Computed values

1. scheelite WSrO4: HSE06@PBE calculated band gap 6.3 eV
2. LaSc3B (#221), on the lattice of Sc3LaN: MACE-MPA-0 (machine-learned potential) (remark: without LO-TO splitting) top optical phonon 327 cm⁻¹
3. karelianite (V2O3), at 2 GPa: DFT (PBEsol) volume 9 Å³ per atom [experiment: V2O3 (R-3c) at ambient pressure: volume = 9.91 Å³/atom (diffraction)]
4. PtIrReV (#25), -1.5% biaxial strain in the (001) plane: DFT (PBE) volume 14 Å³ per atom
5. Ga6P5As (#156): HSE06 hybrid DFT calculated band gap 1.7 eV
6. TiPdSi (F222), on the lattice of TiGeSi: revPBE density of states within about 0.2 eV of the Fermi level 0.778 states/eV per atom
7. Pb3ZrTi2O9 (Pm), -1.5% uniaxial strain along [010], other dimensions held: r2SCAN meta-GGA (remark: doubtful) mean electron mass 1.17 electron masses
8. MnFe2Ni9 (P-3m1), +0.75% uniaxial strain along [1-100]: SevenNet-0 (machine-learned potential) energy relative to the unstrained cell 0.345 meV/atom, uniaxial stress, positive in tension 1.302 GPa
9. BiAlO3 (R3m), at 5 GPa: DFT (PBE) volume 11 Å³ per atom
10. SrO2 (#139): HSE06@PBE calculated smallest direct gap 4.825 eV
11. Ni4AgCuSn2 (R-3m), -0.8% biaxial strain in the (0001) plane: PET-OMat-S (machine-learned potential) energy relative to the unstrained cell 1.527 meV/atom, mean in-plane stress, positive in tension -2.197 GPa
12. PbNi5Nd2 (#63): DFT (PBE) lattice constant a 4.161 Å, lattice constant b 15.51 Å, lattice constant c 8.957 Å
13. zinc-blende CdS (#216), +1.5% biaxial strain in the (111) plane: DFT (PBE) lattice constant a 5.971 Å, density 4.509 g/cm³, mean distance to the nearest neighbour 2.576 Å, shortest distance from S to its first shell of neighbours 2.576 Å, longest distance from S to its first shell of neighbours 2.589 Å, strain normal to the (111) plane -1.240 % [experiment: unstrained CdS (cubic, F-43m): density = 4.82 g/cm³; unstrained CdS (zincblende, F-43m): a = 5.82 Å (300 K)]
14. ordered Hf0.25Ti0.75O2 (#21): r2SCAN meta-GGA lattice constant a 5.409 Å, lattice constant b 9.873 Å, lattice constant c 5.416 Å, density 5.168 g/cm³, mean distance to the nearest neighbour 1.941 Å
15. W3ZrC4 (#166): r2SCAN meta-GGA bulk modulus 340 GPa
16. SnO (Fm-3m): PET-OMat-S (machine-learned potential) bulk modulus 99 GPa [experiment: SnO (P4/nmm): bulk modulus = 35 GPa (powder, energy-dispersive X-ray diffraction under pressure)]
17. CaZnFe4O8 (R3m), -3% uniaxial strain along [1-100]: DFT (PBE) (remark: doubtful: the cells may differ in a second way, such as a distortion that only some of them made, so their differences needn't come from the stated change) net moment 0.6 μB per atom
18. MnLu3O6 (#36): PBE+U calculated gap between filled and empty bands at the mesh's k-points, which can be wider than the band gap (0 if under 0.1 eV) 1.41 eV
19. LiNbS3 (R3c): DFT (PBE) volume 20 Å³ per atom
20. Pt (#225): r²SCAN+rVV10 bulk modulus 283 GPa [experiment: bulk modulus = 277 GPa (298 K)]
21. Al2CoRu (#123), +2.25% shear strain between [110] and [001]: r2SCAN meta-GGA lowest optical phonon at the zone centre (negative if imaginary) 186.6 cm⁻¹
22. ordered PdNiSe0.5S0.5Te (#156): DFT (PBEsol) calculated band gap 0.0 eV
23. GaIn2P2Sb (#156): r2SCAN meta-GGA lattice constant a 4.229 Å, lattice constant c 10.35 Å, density 5.004 g/cm³, mean distance to the nearest neighbour 2.506 Å
24. WC-type TaN, +0.5% biaxial strain in the (0001) plane: DFT (PBEsol) lattice constant a 2.941 Å, lattice constant c 2.868 Å, density 15.07 g/cm³, mean distance to the nearest neighbour 2.222 Å, shortest distance from N to its first shell of neighbours 2.222 Å, longest distance from N to its first shell of neighbours 2.222 Å [experiment: unstrained TaN (P-6m2): a = 2.94, c = 2.89 Å (single crystal, single-crystal XRD); unstrained TaN (phase not stated): density = 14.1 g/cm³ (X-ray density)]
25. NbSiC2 (#186): SevenNet-0 (machine-learned potential) (remark: doubtful: it relaxed to a cell whose proportions differ from the given one's by over 8%; without LO-TO splitting) top optical phonon 782 cm⁻¹
26. ordered Sr0.5Ca1.5ZnAs2 (#38): PBE+D3(BJ) (remark: doubtful: the gap is so narrow that the bands may be inverted) hole mass (harmonic mean over directions) 0.360 m_e
27. TiSi (Cmmm), +1.6% uniaxial strain along [001], other dimensions held: DFT (PBEsol) density of states within about 0.2 eV of the Fermi level 0.570 states/eV per atom, energy relative to the unstrained cell 2.580 meV/atom, uniaxial stress, positive in tension 4.001 GPa
28. ordered Mg0.5Zn0.5Se (#160), +1.5% biaxial strain in the (0001) plane: DFT-LDA energy relative to the unstrained cell 3.292 meV/atom, mean in-plane stress, positive in tension 1.571 GPa
29. ordered NbS0.5Se1.5 (#187): PBE+D3(BJ) lattice constant a 3.398 Å, lattice constant c 24.78 Å, density 6.097 g/cm³, mean distance to the nearest neighbour 2.552 Å, shortest distance from Se to its first shell of neighbours 2.590 Å, longest distance from Se to its first shell of neighbours 2.607 Å
30. wurtzite GaSb (P63mc), +2.4% uniaxial strain along [11-20]: DFT (PBEsol) (remark: without LO-TO splitting) top optical phonon 218 cm⁻¹ [experiment: GaSb (F-43m): highest zone-centre phonon = 226 cm⁻¹ (by Raman scattering, on a bulk sample)]
31. MnPt2Fe (#47), -3% uniaxial strain along [010]: DFT (PBEsol) longest distance from Pt to its first shell of neighbours 2.785 Å, mean transverse strain 1.214 %
32. TaPbO3 (#221): r2SCAN meta-GGA energy of formation -2.3 eV per atom